DFT results

Calculations on La2HgO4 (C2/m) with r2SCAN meta-GGA yield a magnetization M of 0.00 μB per atom.
In the lab, Li2O2 (P63/mmc) shows an optical gap of 3.0 eV (powder, 295 K, UV/Vis diffuse reflectance). Calculations on hexagonal Li2O2 (P63/mmc) with an optimally tuned hybrid yield a calculated band gap of 6.90 eV.
Calculations on Li3Mn3Ti2O10 (C2/m) with r2SCAN+U yield a maximum local moment m_max of 3.34 μB, a saturation magnetisation μ_0M_s of 0.00 T and an E(lowest non-FM order) − E(FM) of -26 meV per magnetic atom.
With RPBE, we obtain for the (10-10) surface of MnPd3Ge2 (P-62m) an Ead of H using RPBE of -0.34 eV.
Calculations on BaSrCeBiO6 (P-1) with r2SCAN+rVV10 yield a magnetization M of 0.00 μB per atom.
Calculations on Th2Tl (I4/mcm) with GGA-PBEsol yield a calculated band gap of 0.00 eV.
With r2SCAN+rVV10, we obtain for a neutral Te vacancy in RbYTe2 (P63/mmc) a vacancy-induced change in total magnetic moment of 0.00 μB.
With r2SCAN+U, we obtain for Ni2Te3O8 (C2/c) a formation energy of -1.23 eV atom⁻¹.